First-principles data

According to r2SCAN+D3(BJ), CdI2-type SiS2 (P-3m1) has an atomic volume of 18.0 Å3/atom. Measurements on SiS2 (I-42d) find a volume of 21.34 Å³/atom (diffraction).